Within DFT-PBE, PtNiAl2 in Pmn21 (-1.5% uniaxial strain along [010]) is found to have a volume of 14.0 Å³/atom. Within DFT-PBEsol, ZrTaTi$_2$Si$_4$ in Cmmm (ε_[100] = +1%, uniaxial) is found to have a longest distance from Ti to its first shell of neighbours of 2.909 Å and a mean transverse strain of -0.319 %. Within DFT-PBE, Fe$_4$Co$_2$PtNi in C2/m (biaxially strained by +2% in the (001) plane) is found to have a lattice constant a of 9.103 Å, a lattice constant b of 5.237 Å, a lattice constant c of 4.397 Å, a density of 9.991 g/cm³, a mean distance to the nearest neighbour of 2.541 Å and a shortest distance from Co to its first shell of neighbours of 2.541 Å. Within DFT-PBE, hafnium nitride (HfN) in P6$_3$/mmc (biaxially strained by -2% in the (0001) plane) (remark: without LO-TO splitting) is found to have a top optical phonon of 645 cm-1. Within DFT-PBE, CsCl-type TiFe (+3.6% biaxial (001) strain at constant perpendicular cell length) is found to have a calculated band gap of 0.00 eV. Experimentally, unstrained TiFe (CsCl type, Pm-3m) has a band gap of 0 eV (a metal, no gap). Within DFT-PBEsol, a sheet of TiSSe (fixed SnSSe cell) (remark: doubtful) is found to have an ionization energy of 5.82 eV. Within DFT-PBE, SnGe2SiO8 in Pmmm (-2% uniaxial strain along [010]) is found to have a longest distance from Si to its first shell of neighbours of 1.902 Å and a mean transverse strain of 0.305 %. MoNb2CN2 in P-6m2 was studied in MACE-MPA-0 (machine-learned potential) (remark: without LO-TO splitting), where its top optical phonon equals 602 cm-1. Within DFT-PBE, AgCuSn$_2$ in P$\bar{3}$m1 is found to have a resistivity times mean free path, ρλ (in the basal plane) of 9.152 10⁻¹⁶ Ω m² and a resistivity times mean free path, ρλ (along c) of 13.67 10⁻¹⁶ Ω m². Within PET-OMat-S (machine-learned potential), Li$_2$Ni$_3$Ga in R$\bar{3}$m is found to have an elastic constant C44 of 43.41 GPa, a Poisson's ratio (Hill average) of 0.284, a longitudinal speed of sound in a polycrystal of 5.394 km/s, a transverse speed of sound in a polycrystal of 2.961 km/s and an elastic Debye temperature of 416.9 K. germanium (Ge) was studied in DFT (LDA), where its volume equals 22.2 Å³/atom. Experiment gives it a volume of 22.64 Å³/atom (298 K, diffraction). ordered Sn$_{0.25}$Si$_{0.25}$Ge$_{0.5}$ in Pm (biaxially strained by -1.5% in the (100) plane) was studied in GFN1-xTB (tight binding), where its energy relative to the unstrained cell equals 4.218 meV/atom and its mean in-plane stress, positive in tension equals -1.669 GPa. FeCo$_4$Ni$_3$ in P$\bar{4}$m2 was studied in DFT-PBEsol, where its volume equals 10.5 Å³/atom. Within SevenNet-l3i5 (machine-learned potential), MgCo$_6$Ga$_6$ in P6/mmm is found to have an energy of formation of -0.27 eV/atom. Within PET-MAD-S 1.6 (machine-learned potential), In$_3$NPAs in Imm2 is found to have a bulk modulus of 79 GPa. Within DFT (LDA), Fe$_4$Co$_3$Ni in Cmmm is found to have a net moment of 2.00 μB/atom.